First-principles data

Task: estimate the DFT (r2SCAN) result for CaN3Ti2 in #71.
Answer: energy of formation -1.7 eV/atom

Task: estimate the G0W0 from r2SCAN (with r2SCAN's spin-orbit coupling added) result for Al2GeMgN4 in #121.
Answer: calculated least direct gap by G0W0 with spin-orbit coupling 5.37 eV and calculated excess of the least direct gap over the band gap by G0W0 with spin-orbit coupling 0.00 eV

Q: What does an optimally tuned hybrid (PBE-based, from HSE06's permittivity, with a spin-orbit correction) give for marcasite-type As2Ru (permittivity: HSE06)?
A: The calculated excess of the least direct gap over the band gap, by the optimally tuned hybrid is 0.45 eV.

Task: estimate the DFT (r2SCAN) result for the (100) AuBi2Pd8 surface in #12.
Answer: adsorption energy of whole CO2 in r2SCAN -0.15 eV

Experiment gives CdCu2Se4Sn (I-42m) a volume of 24.26 Å³/atom (diffraction).
Q: What does r2SCAN+rVV10 give for stannite-type CdCu2Se4Sn?
A: The volume is 24 Å³/atom.

Task: estimate the DFT (r2SCAN) result for Ga2NV4 in #141.
Answer: density 6.68 g/cm³, energy above competing phases 66 meV/atom, cohesive energy 4.74 eV/atom and states at Fermi level 0.45 per eV per atom

Experiment gives BaO3Ru (R-3m) a volume of 13.78 Å³/atom (diffraction).
Q: What does DFT (r2SCAN) give for 4H-BaO3Ru in #194?
A: The volume is 14 Å³/atom.

Q: What does r2SCAN+U give for Ca7Ni12O32Ti in #8 (remark: the magnetic order is undecided)?
A: The largest atomic moment is 0.96 μB, the magnetisation is 0.04 T and the lead of parallel spins over the best other order is 0.0 meV per magnetic atom.

Q: What does HSEsol give for Mg7Cd8GeSe8S8 in Cm?
A: The energy of formation is -1.0 eV/atom.

Task: estimate the DFT (r2SCAN) result for MgO5Te2 in #60.
Answer: net moment 0.0 μB/atom

Experimentally, Si2W (I4/mmm) has a volume of 13.48 Å³/atom (diffraction).
Q: What does DFT (PBEsol) give for tetragonal Si2W?
A: The volume is 13 Å³/atom.

Task: estimate the DFT (r2SCAN) result for the (001) surface of PrBi7Ti6O24 in P1.
Answer: surface energy 0.8 J/m2

Task: estimate the DFT (r2SCAN) result for interstitial Ga in fluorite-type CoSi2 in Fm-3m.
Answer: change of the cell's net moment with one Ga atom added 0.00 μB

Q: What does band alignment in G0W0 (on r2SCAN's bands) give for the (11-20) surface of CdAlBiTe in R3m?
A: The ionisation energy by G0W0 is 5.41 eV, the electron affinity by G0W0 is 4.62 eV, the margin for making hydrogen at pH 7 by G0W0 is -0.59 eV, the margin for making oxygen at pH 7 by G0W0 is 0.15 eV and the limiting margin for splitting neutral water by G0W0 at the most stable face is -0.59 eV.

Q: What does DFT (r2SCAN) give for the (010) SnYZr2 surface in #63 (remark: on (010), next to Y)?
A: The barrier to splitting gaseous CH4 in r2SCAN is 0.692 eV, the barrier to splitting adsorbed CH4 in r2SCAN is 0.94 eV and the transition-state energy for splitting CH4 in r2SCAN is 0.69 eV.

Q: What does DFT (r2SCAN) give for the (310) cubic AlLaO3 surface in #221?
A: The surface energy is 1.8 J/m2.

Q: What does DFT (r2SCAN) give for Zr4Ni2N in Fd-3m?
A: The energy of the cheapest swap of two unlike atoms is 0.95 eV.

Q: What does r2SCAN+rVV10 give for BiNbO4 in Pnna?
A: The density-of-states mass of the electrons is 2.13 mₑ, the density-of-states mass of the holes is 4.11 mₑ, the electrons' least distance to the next band, among the states near their edge is 0.00 eV, the electron mass in the lightest direction is 0.94 mₑ, the electron mass in the heaviest direction is 1.59 mₑ and the distance from the electrons' edge to the other spin's is 0.00 eV.

Q: What does DFT (r2SCAN) give for IrZn3 in #139?
A: The volume is 14 Å³/atom.

Q: What does r2SCAN+rVV10 give for the (100) GeSc2Se surface in #141?
A: The surface energy is 0.9 J/m2.

Task: estimate the DFT (r2SCAN) result for the (150) AgCaIn4 surface in #63.
Answer: work function 3.9 eV

Q: What does hybrid DFT (HSE06) give for Ag8MnS8Sb7 in #1?
A: The calculated least direct gap is 0.29 eV.

Task: estimate the r2SCAN+rVV10 result for the (30-31) Al5Ba surface in #191.
Answer: work function 3.4 eV

Task: estimate the DFT (r2SCAN) result for the (201) surface of Ni3O4 in Cmmm (slab: large).
Answer: adsorption energy of H by r2SCAN -1.54 eV, adsorption energy of CH3 by r2SCAN -0.30 eV and adsorption energy of H less that of CH3 by r2SCAN -1.23 eV

Task: estimate the DFT (r2SCAN) result for Ga3Ir2Sr in #63.
Answer: volume 19 Å³/atom

Q: What does HSE06, as a correction to r2SCAN+rVV10 give for the (11-20) CdGaSSb surface in #160?
A: The ionisation energy by HSE06 is 5.03 eV and the electron affinity by HSE06 is 4.12 eV.

Q: What does DFT (r2SCAN) give for the (11-20) Bi3InO6 surface in #148?
A: The ionization energy is 4.9 eV.

Q: What does hybrid DFT (HSE06) give for BeCu2GeTe4 in #82?
A: The calculated least direct gap is 1.11 eV, the calculated band gap with spin-orbit coupling is 0.59 eV, the density is 5.80 g/cm³ and the energy above competing phases is -8 meV/atom.

Q: What does the study of a defect in HSE06 (with r2SCAN's lattice and size correction) give for a Te-on-As substitution in ordered BeSnAs1.5P0.5 in #5?
A: The defect's donor level by HSE06, below the conduction-band bottom is 0.12 eV and the defect's deepest level by HSE06, from the nearer band edge is 0.12 eV.

Q: What does hybrid DFT (HSE06) give for scheelite-type AgTcO4 in I41/a?
A: The complexity factor of the electrons in HSE06 is 1.9, the electron mass in HSE06, in the lightest direction is 1.15 mₑ, the electron mass in HSE06, in the heaviest direction is 2.48 mₑ, the least vertical distance from the electrons' band to the next, near its edge, in HSE06 is 0.29 eV, the assured complexity factor of the electrons in HSE06 is 1.9 and the assured density-of-states mass of the electrons in HSE06 is 2.15 mₑ.

Task: estimate the DFT (r2SCAN) result for the (001) CuGdZn2 surface in #62.
Answer: adsorption energy of whole CH4 in r2SCAN -0.23 eV

Task: estimate the r2SCAN+rVV10 result for the (102) defect chalcopyrite Ga2HgSe4 surface (atoms: as cut, against: GaAs).
Answer: semilocal ionisation energy 5.78 eV and semilocal electron affinity 4.49 eV